DFT results

With SevenNet-l3i5 (machine-learned potential), we obtain for BaCu₂SiTe₃Se (Cm) a polycrystalline shear modulus in the Voigt-Reuss-Hill approximation of 7.09 GPa, a Hill Young's modulus EH of 19.58 GPa, a VRH Poisson's ratio of 0.381, a longitudinal sound velocity vl (polycrystalline) of 2.610 km/s, a transverse wave speed cT in a polycrystalline solid of 1.146 km/s and a Debye temperature from elastic constants of 125.4 K.

Calculations on RbCsCaH4 (I4mm) with r²SCAN+D3(BJ) yield a V/N of 21.8 Å^3/atom.

With PET-MAD-S 1.6 (machine-learned potential), we obtain for LuTiN₂ (R3̄m) a polycrystalline shear modulus in the Voigt-Reuss-Hill approximation of 165.9 GPa, a Hill Young's modulus EH of 395.2 GPa, an elastic stiffness constant C11 of 420.9 GPa, an elastic stiffness constant C12 of 103.1 GPa, an elastic stiffness constant C13 of 108.0 GPa and an elastic stiffness constant C33 of 438.8 GPa.

Calculations on Zn3SeTe2 (P63mc) with Stillinger-Weber (force field) yield a V/N of 26.5 Å^3/atom.

Calculations on Ca₂Cd₂AsS₂Cl (Imm2) with GGA-PBEsol (remark: doubtful) yield a hole effective mass (harmonic mean over directions) of 0.392 m₀.

Calculations on Ba₈Si₃GeO₁₆ (Pm) with GGA-PBEsol yield a static k value of 18.3.

Calculations on Cu₃BiSe₄ (I4̄2m) with HSE yield a theoretical electronic band gap of 0.00 eV.

Experiment gives ZrGeTe (P4/nmm) a volume of 21.42 Å³/atom (diffraction). With MACE-MPA-0 (machine-learned potential), we obtain for ZrGeTe (P4/nmm) a V/N of 21.6 Å^3/atom.

With HSE, we obtain for delta′-dititanium nitride (I4₁/amd) (biaxially strained by +2% in the (001) plane) a min. optical phonon freq. at Γ (imag. as negative) of 224.1 1/cm.

Calculations on IrCuAl₂ (Fm3̄m) with HISS yield a DOS within ~0.2 eV of EF of 0.279 states/eV per atom, an average Fermi velocity of 10.52 10⁵ m/s, a polycrystalline shear modulus in the Voigt-Reuss-Hill approximation of 61.93 GPa, a Hill Young's modulus EH of 167.5 GPa, an elastic stiffness constant C11 of 219.6 GPa and an elastic stiffness constant C12 of 174.1 GPa.

With PET-OMAD-S (machine-learned potential), we obtain for CsVOCl₄ (C2) a polycrystalline shear modulus in the Voigt-Reuss-Hill approximation of 3.96 GPa, a Hill Young's modulus EH of 10.24 GPa, a VRH Poisson's ratio of 0.293, a longitudinal sound velocity vl (polycrystalline) of 2.124 km/s, a transverse wave speed cT in a polycrystalline solid of 1.148 km/s and a Debye temperature from elastic constants of 127.2 K.

Calculations on CoAl₃ (Cmcm) with HSE yield a DOS within ~0.2 eV of EF of 0.295 states/eV per atom.

Calculations on RuGe (Pnma) with r²SCAN yield a ρ of 9.807 g/cm^3, an avg. NN distance rNN of 2.494 angstrom, an a-axis lattice constant of 5.926 angstrom, a b-axis lattice constant of 3.074 angstrom, a unit-cell edge length c of 6.457 angstrom and a ⟨d⟩ from the Ru site to its 10 NNs of 2.715 angstrom.

With SevenNet-0 (machine-learned potential), we obtain for ordered Sn₀.₅Ge₀.₅ (P3̄m1) (biaxially strained by -0.8% in the (0001) plane) a V/N of 29.9 Å^3/atom.

In experiments on BaPt (P63/mmc), the volume is 30.01 Å³/atom (293 K, diffraction). Calculations on BaPt (P6₃/mmc) with HSE03 yield a V/N of 30.6 Å^3/atom.

With HSE, we obtain for ordered YP₀.₇₅Sb₀.₂₅ (Cmmm) a formation energy per atom of -1.70 eV/atom.